First-principles data

1. rocksalt cadmium telluride: MACE-MPA-0 (machine-learned potential) atomic volume 29.0 Å³/atom; vs measured: CdTe (F-43m): volume = 34.01 Å³/atom (diffraction)
2. C6H22Br4N2Sn (#2): HSE06+D3(BJ) theoretical bandgap 5.15 eV
3. Au2V (#63), -4.5% uniaxial strain along [100], other dimensions held: BEEF-vdW magnetic moment 0.00 μB/atom
4. Pt3RuSi4Zr2 (#115), at 5 GPa: DFT-r2SCAN atomic volume 15.6 Å³/atom
5. SrLa4Mg (P4/mmm): MACE-MPA-0 (machine-learned potential) atomic volume 37.4 Å³/atom
6. C5H9NO3S (P1), at 4.5 GPa: r²SCAN+D3(BJ) atomic volume 7.6 Å³/atom; vs measured: C5H9NO3S (P1) at ambient pressure: volume = 9.70 Å³/atom (298 K, diffraction)
7. AlPd7 (#139): EAM (force field) C44 63.68 GPa, ν_VRH 0.378, speed of sound (longitudinal, polycrystalline) 4.620 km/s, transverse sound velocity vt of the polycrystalline aggregate 2.050 km/s, ΘD (elastic) 279.6 K
8. C5H8Cl8Nb2O5 (#14): r²SCAN+D3(BJ) atomic volume 15.8 Å³/atom; vs measured: volume = 15.98 Å³/atom (173 K, diffraction)
9. Al4AuNiSr2 (#38), -2% biaxial strain in the (001) plane: DFT-PBEsol atomic volume 20.9 Å³/atom
10. AlIn2N5Sc2 (#160): DFT-r2SCAN directionally averaged hole effective mass (harmonic mean) 0.584 m₀
11. BiSc5Se4 (#71), +1% biaxial strain in the (001) plane, other dimensions held: DFT-r2SCAN nearest-neighbor distance averaged over all atoms 2.754 Å, distance from bismuth to the closest atom in its first coordination shell 2.828 Å, first-shell Bi bond distance (max.) 2.953 Å
12. β-cristobalite silica (#122), +6.75% shear strain between [100] and [001]: Vashishta (force field) strain-induced change in total energy 4.078 meV atom⁻¹, shear stress τ 1.359 GPa